First-principles data

## CrMnRh<sub>4</sub>Al<sub>2</sub> [P4/mmm, no. 123]
PBEsol+DMFT results
highest long-lived on-site d-electron moment in the paramagnetic (PM) phase: 3.901 μB
largest instantaneous d-shell moment m<sub>inst</sub>: 4.016 μB

## Ru<sub>6</sub>SiSb [P4/mmm, no. 123]
PBEsol results
density: 11.19 g cm⁻³
avg. NN distance r<sub>NN</sub>: 2.621 Å
lattice parameter a: 3.927 Å
c-axis length: 7.279 Å
average distance from the Ru site to its 12 nearest neighbors: 2.712 Å

## MoPt<sub>4</sub>Ni<sub>3</sub> [I4/mmm, no. 139], 3 GPa
PET-OMat-S (machine-learned potential) results
V/N: 13.7 Å³/atom

## HfZrCo4 [F-43m]
RPA@r2SCAN results
formation energy: -0.27 eV/atom

## CaAu4As2 [R-3m]
r²SCAN results
formation energy: -0.32 eV/atom

## Pd7Ge [Fm-3m], -1.2% biaxial strain in the (001) plane
PET-OMat-S (machine-learned potential) results
strain energy per atom: 1.286 meV/atom
average in-plane stress (tensile positive): -1.159 GPa

## LaCuSb [P6<sub>3</sub>/mmc, no. 194], in the unit cell of LaAuSb
PBEsol results
electronic density of states near the Fermi level (within about 0.4 eV): 0.190 states/eV per atom

## YAB (YAl<sub>3</sub>B<sub>4</sub>O<sub>12</sub>), 4 GPa
HSE06 results
relative volume variation: -1.952 %

## In<sub>3</sub>S<sub>4</sub> [Cmmm, no. 65], uniaxial strain ε = -1% along [010]
vdW-DF-cx results
remark: doubtful
strain energy per atom: 0.664 meV/atom

## RbNaIrF<sub>6</sub> [P312, no. 149]
LDA results
computed E<sub>g</sub>: 0.00 eV

## CaCu [Pm-3m, no. 221]
r²SCAN results
bulk elastic modulus: 42 GPa

## Pd3S [Cmcm], +3% uniaxial strain along [100]
PBEsol results
computed E<sub>g</sub>: 0.00 eV

## Pt<sub>2</sub>CuAl<sub>4</sub> [I4/mmm, no. 139]
r²SCAN results
V/N: 14.9 Å³/atom

## Ta<sub>2</sub>Zn [Fmmm, no. 69], uniaxial strain ε = +2% along [010]
r²SCAN results
lattice parameter a: 3.511 Å
unit-cell parameter b: 4.401 Å
c-axis length: 13.18 Å
density: 13.94 g cm⁻³
avg. NN distance r<sub>NN</sub>: 2.783 Å
minimum first-shell distance around Ta: 2.783 Å

## C<sub>6</sub>Cl<sub>2</sub>N<sub>2</sub>S<sub>4</sub> [P2<sub>1</sub>/c, no. 14], 6 GPa
r2SCAN+D3(BJ) results
V/N: 13.5 Å³/atom
measured: C6Cl2N2S4 (P21/c) at ambient pressure: volume = 16.90 Å³/atom (293 K, diffraction)

## K<sub>2</sub>CrAs<sub>2</sub>O<sub>8</sub> [Pba2, no. 32]
PBE+U results
V/N: 16.8 Å³/atom